Computed values

- Nb5V5Pd2 in Pmmm, #47, (1,1) superlattice: PET-OMAD-S (machine-learned potential) E_f -0.02 eV atom⁻¹
- AlYAg2 in Fm-3m, #225: r2SCAN meta-GGA E_f -0.35 eV atom⁻¹
- Nb2Ta2Co6AgIr in R3m, #160, (2,2) superlattice: r2SCAN meta-GGA E_f -0.04 eV atom⁻¹
- TaNbCo4 in F-43m, #216, (1,1) superlattice: r2SCAN meta-GGA E_f -0.03 eV atom⁻¹
- orthorhombic RuB2: revTPSS (remark: doubtful: it includes the strain energy of another functional's geometry) E_f -0.31 eV atom⁻¹
- Ti2CuAl3 in P-6m2, #187: OFR2 E_f -0.36 eV atom⁻¹
- Ta2Mo2CoIrRh2 in Pmmm, 2 + 2 superlattice: HSE06 hybrid DFT E_f -0.28 eV atom⁻¹
- Zn2SnPbPBi2Sb in P1, #1, (2,2) superlattice: PET-OMat-S (machine-learned potential) E_f 0.04 eV atom⁻¹
- CsKGa2Pb2 in P4mm, #99: DFT-LDA (remark: doubtful: it includes the strain energy of another functional's geometry) E_f -0.18 eV atom⁻¹
- Sc2AsBi in R-3m, #166: PET-OMat-S (machine-learned potential) E_f -0.99 eV atom⁻¹
- ReSTe in F-43m, #216: PET-MAD-S 1.6 (machine-learned potential) E_f -0.46 eV atom⁻¹
- FeCo2Pt2Pd3 in I4mm, #107, (1,1) superlattice: DFT-LDA (remark: doubtful: it includes the strain energy of another functional's geometry) E_f -0.01 eV atom⁻¹
- Mo2C in P-3m1: MACE-MPA-0 (machine-learned potential) E_f -0.09 eV atom⁻¹; vs measured: Mo2C (phase not stated): formation enthalpy -10.9 kcal/mol (298 K)
- Mg2TiGeO6 in Amm2, #38, (2,2) superlattice: HSE06 hybrid DFT E_f -2.56 eV atom⁻¹
- BaCuSeF in P4/nmm: DFT (PBEsol) E_f -2.07 eV atom⁻¹
- MgMnSe2 in P4/mmm, 1 + 1 superlattice: AM05 (remark: not the ground state) E_f -0.70 eV atom⁻¹
- PdAg2Au2 in Pmmn, 2 + 2 superlattice: HSE06 hybrid DFT (remark: doubtful: it includes the strain energy of another functional's geometry) E_f -0.10 eV atom⁻¹
- ZnSnSb2 in I-42d: DFT-LDA (remark: doubtful: it includes the strain energy of another functional's geometry) E_f -0.02 eV atom⁻¹
- Ta4Al3Si3 in P2/c, #13, (2,2) superlattice: PET-OMat-S (machine-learned potential) E_f -0.28 eV atom⁻¹
- Cs3Cu2I in P4/mmm, #123: r2SCAN meta-GGA E_f -0.30 eV atom⁻¹
- ScTe in P63/mmc: r²SCAN+D3(BJ)-ATM E_f -1.37 eV atom⁻¹
- HfTiAg2 in Pmm2, 3 + 3 superlattice: MACE-MPA-0 (machine-learned potential) E_f -0.08 eV atom⁻¹
- VAgAu in Cm, 1 + 1 superlattice: r2SCAN meta-GGA E_f 0.16 eV atom⁻¹
- SnMgSeTe in P63mc, #186: DFT-LDA (remark: doubtful: it includes the strain energy of another functional's geometry) E_f -0.58 eV atom⁻¹
- gamma-TiAl in P4/mmm, #123: HSE06 hybrid DFT E_f -0.45 eV atom⁻¹; vs measured: formation enthalpy -72.7 kJ/mol
- BaSrLa2N2O2 in R3m, #160, (1,1) superlattice: r2SCAN meta-GGA E_f -2.22 eV atom⁻¹
- Ni8N in Fm-3m, #225: HSE06 hybrid DFT (remark: doubtful: it includes the strain energy of another functional's geometry) E_f 0.08 eV atom⁻¹
- Au2Ga in I4/mmm, #139: RPA@r²SCAN (remark: doubtful: it includes the strain energy of another functional's geometry) E_f -0.08 eV atom⁻¹
- LiSmTeSe in R-3m, #166, (2,2) superlattice: DFT (PBEsol) E_f -1.37 eV atom⁻¹
- Ti2MgZnGa2 in P-6m2, #187, (1,1) superlattice: r2SCAN meta-GGA E_f -0.27 eV atom⁻¹
- PdCuIn2Bi in P3m1, #156: mBEEF (remark: doubtful: it includes the strain energy of another functional's geometry) E_f -0.16 eV atom⁻¹
- Pb2SeS in P-3m1, #164, (3,3) superlattice: DFT (PBEsol) E_f -0.55 eV atom⁻¹